Calculated properties

ordered Hf0.5Ti0.5O2 (No. 29); r²SCAN; B0 156 GPa; vs expt.: Hf0.5Ti0.5O2 (columbite-type (alpha-PbO2), disordered cations, Pbcn): bulk modulus = 147 GPa (ceramic, 300 K, high-pressure x-ray diffraction)
Ba4CaLaFe6O16 (No. 123); r²SCAN+U; B0 144 GPa
Cu5O4(O2) (No. 2); r²SCAN+U+rVV10; B0 146 GPa
La2AlIrO6 (No. 14); r²SCAN; B0 196 GPa
Ca4Ga2As2Te3 (R-3m); r²SCAN+rVV10; B0 49 GPa
barium nickel pyrophosphate (BaNiP2O7) (No. 2); r²SCAN+U; B0 63 GPa
Sc12Co6Pb (Im-3); r²SCAN; B0 77 GPa
strontium boroarsenate (SrBAsO5) (No. 144); r²SCAN; B0 92 GPa
HgBe2Te3 (I-4m2); r²SCAN; B0 52 GPa
ScNiPt2 (No. 123); r²SCAN; B0 198 GPa
α-scandium oxyhydroxide (No. 62); r²SCAN+rVV10; B0 113 GPa; vs expt.: bulk modulus = 101 GPa (powder, in situ X-ray diffraction to 4.12 GPa)
Li2IrO3 (P-1); r²SCAN; B0 133 GPa; vs expt.: Li2IrO3 (C2/m): bulk modulus = 106 GPa (single crystal, synchrotron single-crystal XRD to 3.8 GPa)
Sr4AgO6 (No. 2); r²SCAN; B0 83 GPa
basic mercuric sulfate (Hg3O2(SO4)) (No. 144); r²SCAN+rVV10; B0 69 GPa
Fe3Ir13 (No. 38); r²SCAN; B0 320 GPa
Zr3Ti7Si6 (P-62m); r²SCAN; B0 141 GPa
silver molybdate (Ag2MoO4) (No. 227); r²SCAN; B0 84 GPa
Hf2Ga2N (No. 194); r²SCAN; B0 135 GPa
Lu2Ir3Al9 (No. 63); r²SCAN; B0 145 GPa
Y2AlCrO6 (No. 14); r²SCAN+U; B0 209 GPa
Ca7Mn16BeAs16 (No. 6); r²SCAN; B0 56 GPa
BaMnP2O7 (No. 2); r²SCAN+U; B0 60 GPa
Lu2CuO4 (I4/mmm); r²SCAN+U; B0 171 GPa
Ti15S28 (No. 2); r²SCAN+rVV10; B0 52 GPa
Ac5Ni2Pd2In (No. 10); r²SCAN; B0 52 GPa
Dy6Ni16Si7 (No. 25); r²SCAN; B0 139 GPa
AlSbO3 (No. 148); r²SCAN+rVV10; B0 49 GPa
ScZrCu2As3 (R3m); r²SCAN; B0 108 GPa
As2Te2S (No. 166); r²SCAN+rVV10; B0 37 GPa
ordered Bi2Te0.5Se2.5 (No. 164); r²SCAN+rVV10; B0 33 GPa
ZnBeGe2N4 (No. 7); r²SCAN; B0 195 GPa
MoB2S4 (P3m1); r²SCAN+rVV10; B0 58 GPa